Simulation summary

HSE06 predicts that AlPaBr8 (Pm) has a computed smallest direct band-gap energy E_g,dir of 3.21 eV.

In the lab, MgO (Fm-3m) shows a band gap of 7.77 eV (rocksalt, 300 K). HSE06 gives magnesium oxide (MgO) (Fm3̄m, cubic) a computed smallest direct band-gap energy E_g,dir of 6.54 eV.

As measured, CrNbO4 (alloy, P42/mnm) has a band gap of 2.39 eV (UV-vis diffuse reflectance). HSE06 gives chromium niobium oxide (CrNbO₄) (P4̄2₁m, tetragonal) a computed smallest direct band-gap energy E_g,dir of 3.67 eV.

HSE06 predicts that M-type TaGdO₄ (C2/c, monoclinic) has a computed smallest direct band-gap energy E_g,dir of 5.90 eV and a computed E_g^SOC of 5.72 eV.